First-principles data

crystal  symmetry  case  method  result  lab value
Al3GaAs2Sb2  P3m1, trigonal  -  DFT-HSE06  calculated smallest direct gap 0.424 eV; hole mass (harmonic mean over directions) 0.203 m_e  -
BiK2CsF6  R3, rhombohedral  at 6 GPa  CAM-B3LYP  calculated smallest direct gap 9.342 eV  -
SnZr2S5Se  P3m1, trigonal  at 2 GPa  rVV10  calculated smallest direct gap 1.044 eV  -
PtNa2F6  Fm-3m, cubic  -  HSE12s  calculated smallest direct gap 5.432 eV  -
Pb3BaS4  Cmmm, orthorhombic  +0.8% uniaxial strain along [010]  DFT-HSE06  calculated smallest direct gap 1.395 eV  -
PtZrHfSe6  P3m1, trigonal  -  r²SCAN+rVV10  calculated smallest direct gap 1.058 eV  -
ZnMgO2  P-3m1, trigonal  +1% uniaxial strain along [0001]  DD-r²SCANH  calculated smallest direct gap 4.760 eV  ZnMgO2 (alloy, P63mc): band gap = 4.5 eV (film)
NbLi3O4  I4/mmm, tetragonal  at 6 GPa  TASK  calculated smallest direct gap 2.063 eV  -
Hg2Zn3Te5  R3m, rhombohedral  -  DFT-HSE06  calculated smallest direct gap 0.950 eV; hole mass (harmonic mean over directions) 0.172 m_e  -
Ag2HgGeS4  I-42m  -3% biaxial strain in the (001) plane, other dimensions held  DSH  calculated smallest direct gap 1.755 eV  -
HfMgO3  C2/m, monoclinic  -  r²SCAN+D3(BJ)  calculated smallest direct gap 3.935 eV  -
Ga3Al2As3P2  Cm  +2.25% shear strain between [001] and [010]  GW (G0W0 from PBEsol)  calculated smallest direct gap 1.964 eV  -
IBr3  P-1  at 3 GPa  rVV10  calculated smallest direct gap 0.571 eV  -
GaAl4PAs4  R3m, rhombohedral  -  BEEF-vdW  calculated smallest direct gap 1.334 eV  -
rhombohedral Al4C3  -  +3.6% shear strain between [0001] and [11-20]  DFT-r2SCAN  calculated smallest direct gap 2.352 eV  -
Y2C3N6  C2/m, monoclinic  +2.4% biaxial strain in the (001) plane  LC-ωPBE  calculated smallest direct gap 9.028 eV; energy relative to the unstrained cell 7.665 meV/atom; mean in-plane stress, positive in tension 3.886 GPa  -
LT-Mo2ZrO8  -  +2% uniaxial strain along [001], other dimensions held  DFT-r2SCAN  calculated smallest direct gap 3.786 eV  -
ZnRbAs  P6_3/mmc, hexagonal  on the lattice of KZnAs  DFT-HSE06  calculated smallest direct gap 1.263 eV  -
B2Cl3I3  P-6, hexagonal  at 1 GPa  optPBE-vdW  calculated smallest direct gap 2.646 eV  -
BiMgO3  R-3, rhombohedral  -  DFT-HSE06  calculated smallest direct gap 2.385 eV  -
Ruddlesden-Popper SnBa2O4  I4/mmm, tetragonal  -  evGW0@r²SCAN  calculated smallest direct gap 5.161 eV  -
GaBAs2  P-4m2, tetragonal  at 3 GPa  DFT (LDA)  calculated smallest direct gap 0.635 eV  -
Pb2Cd2SeTe3  P3m1, trigonal  on the lattice of Cd2Hg2SeTe3  sX-LDA  calculated smallest direct gap 1.736 eV  -
AlNaRb2F6  Fm-3m, cubic  on the lattice of K2NaAlF6  DFT (LDA)  calculated smallest direct gap 7.441 eV  -